Simulation summary

Ba1 S4 Sc2 (space group Pmma) (temperature: 300) was studied in Boltzmann equation in PET-MAD, on a structure that the potential relaxed and DFT didn't, where its Tr(κ_L)/3 at room temperature (BTE, ML interatomic potential) equals 4.17 W/(m K), its lattice thermal conductivity along the most conductive direction at room temperature from the Boltzmann transport equation with a machine-learned potential equals 5.77 W/(m K), its LTC in the most thermally resistive direction at room temperature from the phonon Boltzmann equation with MLIP force constants equals 2.81 W/(m K), its highest-to-lowest directional ratio of lattice thermal conductivity κ_l at room temperature obtained by solving the BTE with a machine learning potential (MLP) equals 2.05, its direction-averaged LTC in the isotopically pure limit at room temperature (MLP-based phonon BTE) equals 4.19 W/(m K) and its mode-averaged relative phonon linewidth ⟨Γ/ω⟩ (MLFF + BTE, 300 K) equals 1.6 %. Within Boltzmann equation in PET-MAD, on a structure that the potential relaxed and DFT didn't, HfSe3 (space group P21/m) (temperature: 300) is found to have a Tr(κ_L)/3 at room temperature (BTE, ML interatomic potential) of 3.60 W/(m K), a lattice thermal conductivity along the most conductive direction at room temperature from the Boltzmann transport equation with a machine-learned potential of 7.13 W/(m K), a LTC in the most thermally resistive direction at room temperature from the phonon Boltzmann equation with MLIP force constants of 0.33 W/(m K), a highest-to-lowest directional ratio of lattice thermal conductivity κ_l at room temperature obtained by solving the BTE with a machine learning potential (MLP) of 21.56, a direction-averaged LTC in the isotopically pure limit at room temperature (MLP-based phonon BTE) of 3.63 W/(m K) and a mode-averaged relative phonon linewidth ⟨Γ/ω⟩ (MLFF + BTE, 300 K) of 3.0 %. B2 Ba1 O6 Si1 (space group R-3) (temperature: 300) was studied in Boltzmann equation in PET-MAD, on a structure that the potential relaxed and DFT didn't, where its Tr(κ_L)/3 at room temperature (BTE, ML interatomic potential) equals 5.06 W/(m K), its lattice thermal conductivity along the most conductive direction at room temperature from the Boltzmann transport equation with a machine-learned potential equals 6.45 W/(m K), its LTC in the most thermally resistive direction at room temperature from the phonon Boltzmann equation with MLIP force constants equals 2.30 W/(m K), its highest-to-lowest directional ratio of lattice thermal conductivity κ_l at room temperature obtained by solving the BTE with a machine learning potential (MLP) equals 2.80, its direction-averaged LTC in the isotopically pure limit at room temperature (MLP-based phonon BTE) equals 5.12 W/(m K) and its mode-averaged relative phonon linewidth ⟨Γ/ω⟩ (MLFF + BTE, 300 K) equals 2.2 %. Within Boltzmann equation in PET-MAD, on a structure that the potential relaxed and DFT didn't, marcasite FeTe2 (space group Pnnm) (temperature: 300, grain: 50) is found to have a Tr(κ_L)/3 at room temperature (BTE, ML interatomic potential) of 16.51 W/(m K), a lattice thermal conductivity along the most conductive direction at room temperature from the Boltzmann transport equation with a machine-learned potential of 17.15 W/(m K), a LTC in the most thermally resistive direction at room temperature from the phonon Boltzmann equation with MLIP force constants of 16.05 W/(m K), a highest-to-lowest directional ratio of lattice thermal conductivity κ_l at room temperature obtained by solving the BTE with a machine learning potential (MLP) of 1.07, a direction-averaged LTC in the isotopically pure limit at room temperature (MLP-based phonon BTE) of 17.61 W/(m K) and a mode-averaged relative phonon linewidth ⟨Γ/ω⟩ (MLFF + BTE, 300 K) of 0.5 %. When it is measured, the thermal conductivity is 3.36 W/(m K) (polycrystal, 300 K, measured total). Ge2 La1 N4 Na1 (space group I-4) (temperature: 300, grain: 20) was studied in Boltzmann equation in PET-MAD, on a structure that the potential relaxed and DFT didn't, where its Tr(κ_L)/3 at room temperature (BTE, ML interatomic potential) equals 7.17 W/(m K), its lattice thermal conductivity along the most conductive direction at room temperature from the Boltzmann transport equation with a machine-learned potential equals 7.97 W/(m K), its LTC in the most thermally resistive direction at room temperature from the phonon Boltzmann equation with MLIP force constants equals 5.59 W/(m K), its highest-to-lowest directional ratio of lattice thermal conductivity κ_l at room temperature obtained by solving the BTE with a machine learning potential (MLP) equals 1.42, its direction-averaged LTC in the isotopically pure limit at room temperature (MLP-based phonon BTE) equals 7.22 W/(m K) and its mode-averaged relative phonon linewidth ⟨Γ/ω⟩ (MLFF + BTE, 300 K) equals 1.7 %. Within Boltzmann equation in PET-MAD, on a structure that the potential relaxed and DFT didn't, MgPdF6 (space group R-3) (temperature: 300) is found to have a Tr(κ_L)/3 at room temperature (BTE, ML interatomic potential) of 9.63 W/(m K), a lattice thermal conductivity along the most conductive direction at room temperature from the Boltzmann transport equation with a machine-learned potential of 11.96 W/(m K), a LTC in the most thermally resistive direction at room temperature from the phonon Boltzmann equation with MLIP force constants of 8.47 W/(m K), a highest-to-lowest directional ratio of lattice thermal conductivity κ_l at room temperature obtained by solving the BTE with a machine learning potential (MLP) of 1.41, a direction-averaged LTC in the isotopically pure limit at room temperature (MLP-based phonon BTE) of 9.70 W/(m K) and a mode-averaged relative phonon linewidth ⟨Γ/ω⟩ (MLFF + BTE, 300 K) of 1.9 %. Ba1 In2 Te4 (space group Cccm) (temperature: 300) was studied in Boltzmann equation in PET-MAD, on a structure that the potential relaxed and DFT didn't, where its Tr(κ_L)/3 at room temperature (BTE, ML interatomic potential) equals 1.21 W/(m K), its lattice thermal conductivity along the most conductive direction at room temperature from the Boltzmann transport equation with a machine-learned potential equals 1.61 W/(m K), its LTC in the most thermally resistive direction at room temperature from the phonon Boltzmann equation with MLIP force constants equals 1.00 W/(m K), its highest-to-lowest directional ratio of lattice thermal conductivity κ_l at room temperature obtained by solving the BTE with a machine learning potential (MLP) equals 1.61, its direction-averaged LTC in the isotopically pure limit at room temperature (MLP-based phonon BTE) equals 1.21 W/(m K) and its mode-averaged relative phonon linewidth ⟨Γ/ω⟩ (MLFF + BTE, 300 K) equals 1.9 %. As2 Cs1 K1 Pd1 (space group Cmcm) (temperature: 300) was studied in Boltzmann equation in PET-OMAD, on a structure that the potential relaxed and DFT didn't, where its Tr(κ_L)/3 at room temperature (BTE, ML interatomic potential) equals 0.60 W/(m K), its lattice thermal conductivity along the most conductive direction at room temperature from the Boltzmann transport equation with a machine-learned potential equals 0.90 W/(m K), its LTC in the most thermally resistive direction at room temperature from the phonon Boltzmann equation with MLIP force constants equals 0.43 W/(m K), its highest-to-lowest directional ratio of lattice thermal conductivity κ_l at room temperature obtained by solving the BTE with a machine learning potential (MLP) equals 2.12, its direction-averaged LTC in the isotopically pure limit at room temperature (MLP-based phonon BTE) equals 0.60 W/(m K) and its mode-averaged relative phonon linewidth ⟨Γ/ω⟩ (MLFF + BTE, 300 K) equals 5.6 %. Cd1 Rb1 Sb1 (space group P213) (temperature: 300) was studied in Boltzmann equation in PET-MAD, on a structure that the potential relaxed and DFT didn't, where its Tr(κ_L)/3 at room temperature (BTE, ML interatomic potential) equals 0.50 W/(m K), its lattice thermal conductivity along the most conductive direction at room temperature from the Boltzmann transport equation with a machine-learned potential equals 0.50 W/(m K), its LTC in the most thermally resistive direction at room temperature from the phonon Boltzmann equation with MLIP force constants equals 0.50 W/(m K), its highest-to-lowest directional ratio of lattice thermal conductivity κ_l at room temperature obtained by solving the BTE with a machine learning potential (MLP) equals 1.00, its direction-averaged LTC in the isotopically pure limit at room temperature (MLP-based phonon BTE) equals 0.50 W/(m K) and its mode-averaged relative phonon linewidth ⟨Γ/ω⟩ (MLFF + BTE, 300 K) equals 3.6 %. Within Boltzmann equation in PET-OMat (on a structure that the potential relaxed and DFT didn't), Ce1 Ni1 Pb1 (space group F-43m) (temperature: 300) is found to have a Tr(κ_L)/3 at room temperature (BTE, ML interatomic potential) of 4.40 W/(m K), a lattice thermal conductivity along the most conductive direction at room temperature from the Boltzmann transport equation with a machine-learned potential of 4.40 W/(m K), a LTC in the most thermally resistive direction at room temperature from the phonon Boltzmann equation with MLIP force constants of 4.40 W/(m K), a highest-to-lowest directional ratio of lattice thermal conductivity κ_l at room temperature obtained by solving the BTE with a machine learning potential (MLP) of 1.00, a direction-averaged LTC in the isotopically pure limit at room temperature (MLP-based phonon BTE) of 4.40 W/(m K) and a mode-averaged relative phonon linewidth ⟨Γ/ω⟩ (MLFF + BTE, 300 K) of 1.4 %. Within Boltzmann equation in PET-MAD (on a structure that the potential relaxed and DFT didn't), bütschliite K2Ca(CO3)2 (temperature: 300) is found to have a Tr(κ_L)/3 at room temperature (BTE, ML interatomic potential) of 1.40 W/(m K), a lattice thermal conductivity along the most conductive direction at room temperature from the Boltzmann transport equation with a machine-learned potential of 1.60 W/(m K), a LTC in the most thermally resistive direction at room temperature from the phonon Boltzmann equation with MLIP force constants of 1.10 W/(m K), a highest-to-lowest directional ratio of lattice thermal conductivity κ_l at room temperature obtained by solving the BTE with a machine learning potential (MLP) of 1.47, a direction-averaged LTC in the isotopically pure limit at room temperature (MLP-based phonon BTE) of 1.40 W/(m K) and a mode-averaged relative phonon linewidth ⟨Γ/ω⟩ (MLFF + BTE, 300 K) of 7.7 %. Within Boltzmann equation in PET-MAD, on a structure that the potential relaxed and DFT didn't, delafossite copper scandium oxide (space group R-3m) (temperature: 300) is found to have a Tr(κ_L)/3 at room temperature (BTE, ML interatomic potential) of 24.98 W/(m K), a lattice thermal conductivity along the most conductive direction at room temperature from the Boltzmann transport equation with a machine-learned potential of 36.51 W/(m K), a LTC in the most thermally resistive direction at room temperature from the phonon Boltzmann equation with MLIP force constants of 19.22 W/(m K), a highest-to-lowest directional ratio of lattice thermal conductivity κ_l at room temperature obtained by solving the BTE with a machine learning potential (MLP) of 1.90, a direction-averaged LTC in the isotopically pure limit at room temperature (MLP-based phonon BTE) of 25.55 W/(m K) and a mode-averaged relative phonon linewidth ⟨Γ/ω⟩ (MLFF + BTE, 300 K) of 1.5 %. Within Boltzmann equation in PET-OMat, on a structure that the potential relaxed and DFT didn't, Lu2 O6 U1 (space group Immm) (temperature: 300) is found to have a Tr(κ_L)/3 at room temperature (BTE, ML interatomic potential) of 6.37 W/(m K), a lattice thermal conductivity along the most conductive direction at room temperature from the Boltzmann transport equation with a machine-learned potential of 6.78 W/(m K), a LTC in the most thermally resistive direction at room temperature from the phonon Boltzmann equation with MLIP force constants of 6.11 W/(m K), a highest-to-lowest directional ratio of lattice thermal conductivity κ_l at room temperature obtained by solving the BTE with a machine learning potential (MLP) of 1.11, a direction-averaged LTC in the isotopically pure limit at room temperature (MLP-based phonon BTE) of 6.37 W/(m K) and a mode-averaged relative phonon linewidth ⟨Γ/ω⟩ (MLFF + BTE, 300 K) of 4.1 %. Be1 K4 Sb2 (space group R-3m) (temperature: 300) was studied in Boltzmann equation in PET-MAD, on a structure that the potential relaxed and DFT didn't, where its Tr(κ_L)/3 at room temperature (BTE, ML interatomic potential) equals 1.09 W/(m K), its lattice thermal conductivity along the most conductive direction at room temperature from the Boltzmann transport equation with a machine-learned potential equals 1.13 W/(m K), its LTC in the most thermally resistive direction at room temperature from the phonon Boltzmann equation with MLIP force constants equals 1.03 W/(m K), its highest-to-lowest directional ratio of lattice thermal conductivity κ_l at room temperature obtained by solving the BTE with a machine learning potential (MLP) equals 1.10, its direction-averaged LTC in the isotopically pure limit at room temperature (MLP-based phonon BTE) equals 1.10 W/(m K) and its mode-averaged relative phonon linewidth ⟨Γ/ω⟩ (MLFF + BTE, 300 K) equals 3.8 %. Within Boltzmann equation in PET-MAD, on a structure that the potential relaxed and DFT didn't, Be2 Na2 O3 (space group C2/m) (temperature: 300) is found to have a Tr(κ_L)/3 at room temperature (BTE, ML interatomic potential) of 9.29 W/(m K), a lattice thermal conductivity along the most conductive direction at room temperature from the Boltzmann transport equation with a machine-learned potential of 13.06 W/(m K), a LTC in the most thermally resistive direction at room temperature from the phonon Boltzmann equation with MLIP force constants of 5.72 W/(m K), a highest-to-lowest directional ratio of lattice thermal conductivity κ_l at room temperature obtained by solving the BTE with a machine learning potential (MLP) of 2.28, a direction-averaged LTC in the isotopically pure limit at room temperature (MLP-based phonon BTE) of 9.29 W/(m K) and a mode-averaged relative phonon linewidth ⟨Γ/ω⟩ (MLFF + BTE, 300 K) of 2.1 %. Within Boltzmann equation in PET-MAD, on a structure that the potential relaxed and DFT didn't, OsSb2 (space group Pnnm) (temperature: 300) is found to have a Tr(κ_L)/3 at room temperature (BTE, ML interatomic potential) of 20.67 W/(m K), a lattice thermal conductivity along the most conductive direction at room temperature from the Boltzmann transport equation with a machine-learned potential of 23.30 W/(m K), a LTC in the most thermally resistive direction at room temperature from the phonon Boltzmann equation with MLIP force constants of 18.34 W/(m K), a highest-to-lowest directional ratio of lattice thermal conductivity κ_l at room temperature obtained by solving the BTE with a machine learning potential (MLP) of 1.27, a direction-averaged LTC in the isotopically pure limit at room temperature (MLP-based phonon BTE) of 21.21 W/(m K) and a mode-averaged relative phonon linewidth ⟨Γ/ω⟩ (MLFF + BTE, 300 K) of 0.3 %.